Task: estimate the r2SCAN+rVV10 result for Si2(CN2)N2 in #41.
Answer: average volume per atom 13 A^3/atom

Task: estimate the PBE result for CaBe2B2N4 in #83.
Answer: average volume per atom 8 A^3/atom

Q: What does PBEsol give for ThTiAsH in #129?
A: The average volume per atom is 17 A^3/atom.

Q: What does r2SCAN give for RaOs2O6 in Cmcm?
A: The average volume per atom is 14 A^3/atom.

Q: What does r2SCAN give for HfRu3B in #221?
A: The average volume per atom is 14 A^3/atom.

As measured, Cs2Hg3I8 (Cm) has a volume of 45.23 Å³/atom (294 K, diffraction).
Q: What does r2SCAN+rVV10 give for Cs2Hg3I8 in #8?
A: The average volume per atom is 45 A^3/atom.

Task: estimate the PBE result for Rb3LuCl6 in #14.
Answer: average volume per atom 35 A^3/atom

Q: What does r2SCAN give for Cs3GdCu2S4 in #166?
A: The average volume per atom is 27 A^3/atom.

Task: estimate the LAK result for RbMgP in P4/nmm.
Answer: average volume per atom 26 A^3/atom

Q: What does r2SCAN give for BaCaSi2O6 in #15?
A: The average volume per atom is 14 A^3/atom.

Q: What does r2SCAN+rVV10 give for TiPtAs in #189?
A: The average volume per atom is 16 A^3/atom.

Task: estimate the r2SCAN+U result for Co2Cr3O12 in #21.
Answer: average volume per atom 15 A^3/atom

Task: estimate the PBE result for La3Tl5 in #63.
Answer: average volume per atom 31 A^3/atom

Q: What does r2SCAN+U give for MnCrF4 in #109?
A: The average volume per atom is 13 A^3/atom.

In experiments on K2SnCl6 (P4/mnc), the volume is 27.61 Å³/atom (diffraction).
Q: What does r2SCAN+rVV10 give for monoclinic K2SnCl6?
A: The average volume per atom is 27 A^3/atom.

Q: What does r2SCAN give for PaAl3 in #139?
A: The average volume per atom is 20 A^3/atom.

In the lab, VO2 (P21/c) shows a volume of 9.84 Å³/atom (diffraction).
Task: estimate the r2SCANh result for VO2 in #14.
Answer: average volume per atom 11 A^3/atom

Task: estimate the rev-vdW-DF2 result for CdGaCl4 in #2.
Answer: average volume per atom 27 A^3/atom

Task: estimate the r2SCAN+U result for LiCo2F8 in #2.
Answer: average volume per atom 12 A^3/atom

Task: estimate the r2SCAN+rVV10 result for Rb3Pd2Sc3Se10 in #8.
Answer: average volume per atom 28 A^3/atom

Task: estimate the r2SCAN result for Ti3Ni3SiP2 in P-62m.
Answer: average volume per atom 12 A^3/atom

Q: What does r2SCAN+rVV10 give for LuOF in #129?
A: The average volume per atom is 12 A^3/atom.

Task: estimate the r2SCAN result for LaRhSi3 in #107.
Answer: average volume per atom 18 A^3/atom

Task: estimate the r2SCAN+U result for Ni2MnCl6 in #162.
Answer: average volume per atom 22 A^3/atom

Task: estimate the r2SCANh result for InHf2NbO8 in P2.
Answer: average volume per atom 12 A^3/atom

Task: estimate the r2SCAN result for Nb3Mo in Cmmm.
Answer: average volume per atom 17 A^3/atom

Task: estimate the r2SCAN result for Mg2BeSe3 in #44.
Answer: average volume per atom 23 A^3/atom

Q: What does r2SCAN give for GdW2BeB5 in P63/mmc?
A: The average volume per atom is 10 A^3/atom.

Q: What does r2SCAN+rVV10 give for Ge3SiI6 in P3m1?
A: The average volume per atom is 34 A^3/atom.

Task: estimate the r2SCAN result for Li2ZnIn2S5 in P-1.
Answer: average volume per atom 18 A^3/atom

Q: What does r2SCAN+D4 give for GeOS in #26?
A: The average volume per atom is 21 A^3/atom.

Task: estimate the r2SCAN result for LiLu2NS2 in #164.
Answer: average volume per atom 17 A^3/atom